Calculated properties

| formula | symmetry | system | method | remark | result | measured |
|---|---|---|---|---|---|---|
| CdPbTe$_2$ | No. 31 | (100) slab, slab thickness = 4.6 Å | GGA-PBE | - | nearest-neighbor distance averaged over all atoms 2.988 Å; slab thickness between the outermost nuclei 3.111 Å; minimum distance between any two atoms 2.906 Å | - |
| Li4BaN2 | I41/amd | (110) surface, 6.8 Å film | GGA-PBEsol | - | nearest-neighbor distance averaged over all atoms 2.032 Å; slab thickness between the outermost nuclei 7.622 Å; minimum distance between any two atoms 1.885 Å | - |
| FeBi$_2$ScO$_6$ | No. 146 | Cl$_{O}$ defect (site 1 of 2), 16.7% Cl doping | mBJ | not the ground state | net spin magnetic moment per cell 4 μB; largest local magnetic moment (spin contribution) 3.680 μB | - |
| CsCl-type AlPd | - | (110) slab, slab thickness = 6.5 Å | GGA-PBE | - | DOS near E$_F$ (about ±0.2 eV) 0.437 states/eV per atom | - |
| Sr$_3$P$_4$ | No. 43 | (010) slab, slab thickness = 12.9 Å | MACE-MPA-0 (machine-learned potential) | - | surface energy 0.6 J/m2 | - |
| MoCrW$_2$O$_{12}$ | No. 38 | - | LDA+U | - | theoretical electronic band gap 0.3 eV | - |
| NiPdGe$_2$ | No. 31 | (100) slab, slab thickness = 3.5 Å | GGA-PBEsol | - | DOS near E$_F$ (about ±0.2 eV) 0.650 states/eV per atom | - |
| Ag$_2$GeS$_3$ | No. 36 | (100) slab, slab thickness = 17.5 Å | LAK | - | E$_{vac}$ − E$_{VBM}$ 5.8 eV | - |
| NbTaC$_2$ | No. 123 | - | r²SCAN | - | mean atomic volume 11 A^3/atom | - |
| vacancy-ordered double perovskite Cs2SnCl6 | Fm-3m | Al substituting for Sn, 1 in 4 | DFT-LDA | doubtful | net spin magnetic moment per cell 0.500 μB; largest local magnetic moment (spin contribution) 0.048 μB | - |
| TiHfGe$_2$Si$_2$ | No. 22 | (110) slab, slab thickness = 4.3 Å | GGA-PBE | - | DOS near E$_F$ (about ±0.2 eV) 0.635 states/eV per atom | - |
| L12 Ni3Fe | Pm-3m | - | SevenNet-l3i5 (machine-learned potential) | - | mean atomic volume 11 A^3/atom | volume 11.14 Å³/atom (diffraction) |
| Ga$_3$AlO$_6$ | No. 8 | - | GGA-PBE | - | mean atomic volume 11 A^3/atom | - |
| cesium monofluorophosphate (Cs$_2$PO$_3$F) | No. 62 | - | r²SCAN | - | formation energy per atom -2.6 eV atom⁻¹ | - |
| Zn$_2$SSe | No. 26 | (010) slab, slab thickness = 20.5 Å | GGA-PBE | - | electron affinity χ 4.1 eV | - |
| HfZrTiN3 | Imm2 | - | MACE-MPA-0 (machine-learned potential) | - | lowest zone-center optical phonon frequency (negative if imaginary) 110.6 cm^-1 | - |
| GaAl$_2$In$_3$N$_6$ | No. 8 | - | PET-OMat-S (machine-learned potential) | - | VRH shear modulus G 79.09 GPa; Hill-averaged Young's modulus 201.1 GPa; ω$_{max}$(Γ) of the simulation cell 706.8 cm^-1; excess enthalpy over a mechanical mixture of Cm InGaN$_2$ and Cm InAlN$_2$ -1.615 meV/atom; Poisson's ratio (Hill) 0.271; empirical-model Hv 11.94 GPa | - |
| magnesium sulfide (MgS) | No. 186 | - | DFT-LDA | - | mean atomic volume 22 A^3/atom | MgS (Fm-3m): volume 17.61 Å³/atom (diffraction) |
| WTaB$_2$ | No. 166 | neutral V$_{W}$ defect, 28-atom supercell | GGA-PBE | - | DOS near E$_F$ (about ±0.4 eV) 0.298 states/eV per atom | - |
| Co2GaAl | P4/mmm | (110) surface, 4.0 Å film | GGA-PBEsol | - | DOS near E$_F$ (about ±0.2 eV) 1.538 states/eV per atom | - |
| MoWVTiS$_8$ | No. 25 | - | PBE+D3(BJ) | - | formation energy per atom -1.0 eV atom⁻¹ | - |
| 2H-molybdenum disulfide | No. 194 | neutral V$_{Mo}$ defect, S-rich limit, 24-atom supercell | PET-OMat-S (machine-learned potential) | doubtful: it includes the strain energy of another functional's geometry | E$_f$ 3.7 eV | - |
| zirconium nitride (ZrN) | No. 194 | Hf$_{Zr}$ defect, 12.5% Hf doping | r²SCAN | - | a-axis length 3.180 Å; c lattice constant 5.480 Å; average bond length at the dopant site (6 nearest neighbors) 2.266 Å; relative change in mean atomic volume -0.610 % | - |
| Zn3SSeTe | Cm | (010) surface, 6.1 Å film | HSE06@PBE | - | E$_{vac}$ − E$_{VBM}$ 6.3 eV | - |
| zinc selenide (ZnSe) | - | (110) slab, slab thickness = 6.0 Å | r²SCAN | - | electron affinity χ 3.5 eV | electron affinity 4.12 eV ((110) face, photoemission ionisation energy minus band gap) |
| Nb$_3$TaAsP$_3$ | No. 8 | (010) slab, slab thickness = 5.0 Å | r²SCAN | - | theoretical electronic band gap 0.0 eV | - |
| AlGa$_2$InSbAs$_3$ | No. 8 | - | GGA-PBE | - | mean atomic volume 27 A^3/atom | - |
| FeCaOS | No. 186 | neutral V$_{Fe}$ defect, pure-element reservoirs, 32-atom supercell | r2SCAN+rVV10 | not the ground state; doubtful: it includes the strain energy of another functional's geometry | E$_f$ 0.1 eV | - |
| ZnCdMg$_2$O$_4$ | No. 123 | neutral F$_{i}$ defect, 32-atom supercell | r2SCAN+rVV10 | doubtful | net spin magnetic moment per cell 0.353 μB; largest local magnetic moment (spin contribution) 0.148 μB | - |
| ScInN2 | R3m | - | GGA-PBEsol | - | static k value 13 | - |
| Al$_3$CuTi$_2$ | No. 8 | - | EAM (force field) | - | mean atomic volume 16 A^3/atom | - |
| wurtzite HgTe | P63mc | (10-10) surface, 4.0 Å film | r²SCAN | - | surface energy 0.1 J/m2 | - |